Computed values

[HSE12s] Am4AsP3 (Pm-3m, No. 221): magnetic moment = 3.01 μB/atom
[PET-OMat-S (machine-learned potential)] spinel GeFe2O4, -2% isotropic strain within the (111) plane: volume per atom = 10.8 Å³ per atom [measured: unstrained GeFe2O4 (Fd-3m): volume = 10.63 Å³/atom (diffraction)]
[DFT-LDA] UPtGa (P-62m): DOS within ~0.2 eV of E_F = 1.830 states/eV per atom, spin polarisation near the Fermi level = 69.48 %, maximum site-projected spin moment = 1.796 μB
[BLYP] KLaZr2O6 (Amm2, No. 38): CBM effective mass = 0.74 m_e
[HSE] In2SnGeTe4 (P2/m) (remark: doubtful: it includes the strain energy of another functional's geometry): formation enthalpy = -0.23 eV/atom
[SCAN] Mg2Lu2O5 (P6_3/mmc, No. 194): m_h* (harmonic average over directions) = 1.616 m_e, median energy of optical transitions = 9.616 eV
[GGA-PBEsol] MoMnRuZn (F-43m), on the lattice of MoMnFeZn: mean nearest-neighbor separation = 2.510 angstrom, average nearest-neighbor distance at the 8-coordinate Ru site = 2.510 angstrom
[CHGNet 0.3.0 (machine-learned potential)] Sr3CaSe4 (Pm-3m, No. 221), strained +1.12% in shear between [110] and [001]: energy relative to the unstrained structure = 0.107 meV/atom, shear stress τ = 0.100 GPa
[r²SCAN] In3Al2PSb4 (C2): computed direct gap E_g,dir = 0.875 eV
[SevenNet-0 (machine-learned potential)] Sc2ZrNiCu2Ga3 (Imm2, No. 44): volume per atom = 16.3 Å³ per atom
[r²SCAN] MnCo2Al3 (I4/mmm) (remark: doubtful): volume per atom = 12.1 Å³ per atom
[r²SCAN] Cu2SiSe3 (Cm), Cm order: theoretical density = 5.180 g/cm³, mean nearest-neighbor separation = 2.311 angstrom, lattice parameter a = 6.794 angstrom, length of lattice vector b = 11.73 angstrom, c-axis length = 6.697 angstrom, ∠(a, c) of the conventional cell = 109.7 ° [measured: Cu2SiSe3 (β, monoclinic, Cc): density = 5.237 g/cm³ (X-ray density)]
[rev-vdW-DF2] Re2Se3Te (P-6m2, No. 187): magnetic moment = 0.11 μB/atom
[GGA-PBEsol] In5SbAs4 (I4/mmm, No. 139), pressurized to 0.5 GPa: DOS within ~0.2 eV of E_F = 0.546 states/eV per atom
[HSE] CaCrRh2 (P4/mmm), at 12 GPa: DOS within ~0.2 eV of E_F = 0.443 states/eV per atom, spin polarisation near the Fermi level = 34.26 %, maximum site-projected spin moment = 2.927 μB
[MACE-MPA-0 (machine-learned potential)] In5GaP3Sb3 (P3m1, No. 156): formation enthalpy = -0.12 eV/atom
[r²SCAN+D3(BJ)] WV2SnS8 (P2/m, No. 10) (remark: doubtful): K_0 = 38 GPa
[HSE06+BSE] wurtzite MgTe (P63mc), -4.5% uniaxial strain along [11-20], other dimensions held: n(589 nm) with excitonic effects = 2.755
[r²SCAN] BaYRe4P4 (P4/mmm, No. 123), pressurized to 3 GPa: K_0 = 131 GPa
[MACE-MPA-0 (machine-learned potential)] HfZrPt2Pd4 (P4/mmm, No. 123), +0.8% isotropic strain within the (110) plane: energy relative to the unstrained structure = 2.072 meV/atom, average of the two in-plane principal stresses (tension taken as positive) = 2.503 GPa
[r²SCAN] Sn3CdO4 (Amm2, No. 38): DOS within ~0.2 eV of E_F = 0.030 states/eV per atom
[HSE] PtNiCu2Al6 (P3m1, No. 156), +1% isotropic strain within the (0001) plane: computed energy gap = 0.00 eV
[MACE-MPA-0 (machine-learned potential)] HgPtF6 (R-3, No. 148): lowest optical-branch frequency at the BZ center (negative for an imaginary mode) = 85.80 cm⁻¹
[HISS] Na2Hg2CaBi2 (R-3m, No. 166): computed energy gap = 0.00 eV